DFT results

NaSc2NbO6 (R3)
functional: DFT-HSE06
hole effective mass mh* harmonically averaged over directions: 2.308 m_e
G_Hill: 66.98 GPa
Young's modulus E in the Hill approximation: 172.8 GPa
single-crystal elastic constant C11: 257.6 GPa
single-crystal elastic constant C12: 120.4 GPa
single-crystal elastic constant C13: 69.68 GPa

ZnIn2Cl4 (No. 12)
functional: r2SCAN+rVV10
formation enthalpy: -1.17 eV/atom

CdAlSiN3 (No. 4)
functional: DFT-HSE06
mean interatomic distance between silicon and its 4 nearest neighbouring atoms: 1.753 Å

Ta4Pt3 (No. 191)
functional: vdW-DF-C09
V/N: 16.6 A^3/atom

Zr4TiGa (No. 123)
functional: DFT-PBEsol
remark: without LO-TO splitting
top zone-centre optical mode: 226 cm-1

TaNbPd2 (No. 123)
functional: DFT-PBEsol
V/N: 15.8 A^3/atom

CsKAg2Te2 (P-3m1)
functional: DFT-r2SCAN
remark: doubtful
low-frequency dielectric constant: 9.6

TaNb3Au (No. 8)
functional: MACE-MPA-0 (machine-learned potential)
S-wave velocity of the polycrystalline material: 2.071 km/s
elastic Debye temperature θD: 264.6 K

Mg2Zn2S3Se (No. 156), using the Cd2Zn2S3Se cell parameters
functional: HSE12
theoretical band gap: 3.31 eV

Ga2AlB2Sb5 (No. 160)
functional: DFT-r2SCAN
remark: without LO-TO splitting
top zone-centre optical mode: 572 cm-1

Sc2Y (I4/mmm)
functional: PET-OMAD-S (machine-learned potential)
remark: without LO-TO splitting
top zone-centre optical mode: 182 cm-1

Ba2ZrSnO6 (No. 225)
functional: r2SCAN0
theoretical band gap: 7.18 eV
observed: BaZr0.5Sn0.5O3 (alloy, Pm-3m): band gap 4.2 eV (UV-vis diffuse reflectance at room temperature)

B4PAsSb2 (Pmm2), at 4 GPa
functional: B3PW91
theoretical band gap: 1.35 eV

YAgSeS (No. 8)
functional: r2SCAN0
remark: doubtful: it includes the strain energy of another functional's geometry
alloy formation enthalpy from the C2/m parent compounds YAgS2 and YAgSe2: 8.438 meV atom⁻¹

In3Ga2As5 (No. 160)
functional: MACE-MPA-0 (machine-learned potential)
lowest optical-branch frequency at the BZ center (negative for an imaginary mode): 32.29 cm-1

niobia (Nb2O5) (No. 12)
functional: DFT-r2SCAN
remark: without LO-TO splitting
top zone-centre optical mode: 968 cm-1
observed: highest zone-centre phonon 995 cm⁻¹ (N, 298 K)

Sc4Ga3N7 (R-3m)
functional: PET-OMat-S (machine-learned potential)
V/N: 10.8 A^3/atom

nickel cyanamide (NiCN2) (No. 187), under 4 GPa pressure
functional: BEEF-vdW
V/N: 9.8 A^3/atom
observed: NiCN2 (P63/mmc) at ambient pressure: volume 9.98 Å³/atom (293 K, diffraction)

Hf2PtSe6 (No. 148)
functional: r2SCAN+D3(BJ)
lowest optical-branch frequency at the BZ center (negative for an imaginary mode): 37.19 cm-1

In3Ga2N5 (No. 160)
functional: PET-OMAD-S (machine-learned potential)
single-crystal elastic constant C44: 51.11 GPa
Voigt-Reuss-Hill Poisson ratio ν_VRH: 0.312
hardness (Vickers, empirical estimate): 9.387 GPa
vL (polycrystal): 5.853 km/s
S-wave velocity of the polycrystalline material: 3.059 km/s
elastic Debye temperature θD: 424.3 K

SnPbGe4S2Te4 (No. 8)
functional: DFT-HSE06
remark: doubtful: it includes the strain energy of another functional's geometry
alloy formation enthalpy from the P3m1 parent compounds SnGe2STe2 and PbGe2STe2: -2.223 meV atom⁻¹

TlAlO2 (No. 194)
functional: vdW-DF2
density of electronic states g(E) within roughly 0.2 eV on either side of the Fermi level: 0.209 states/eV per atom

CsTlI2 (R3m)
functional: MACE-MPA-0 (machine-learned potential)
V/N: 52.3 A^3/atom

Ga2AlNP2 (No. 119)
functional: PBEsol+D3(BJ)
theoretical smallest valence-to-conduction band gap at the same k-point: 0.667 eV

Ga2AsSb (No. 166)
functional: DFT-r2SCAN
remark: without LO-TO splitting
top zone-centre optical mode: 166 cm-1

ZnIn2SiN4 (No. 121)
functional: DFT-PBEsol
lowest optical-branch frequency at the BZ center (negative for an imaginary mode): 141.2 cm-1

ScRhZn3Cd (No. 160)
functional: DFT-r2SCAN
V/N: 15.6 A^3/atom

hafnium dioxide (HfO2) (No. 29), uniaxially strained by -3% along [001]
functional: GW (G0W0@r2SCAN)
theoretical band gap: 6.29 eV
observed: unstrained HfO2 (phase not stated): band gap 5.8 eV (approximate)

CdZnSnSe4 (No. 82), +2% isotropic strain within the (001) plane
functional: HSEsol
theoretical band gap: 1.64 eV

AgHfZn4 (No. 191)
functional: r2SCAN+D3(BJ)-ATM
formation enthalpy: -0.15 eV/atom

AuGaSe2 (P42/m), +2% biaxial strain in the (110) plane, other dimensions held
functional: DFT-PBEsol
E_strained − E_unstrained: 2.590 meV atom⁻¹
average in-plane stress (tensile positive): 0.684 GPa

MgYScPt2 (No. 22)
functional: DFT-PBEsol
V/N: 20.3 A^3/atom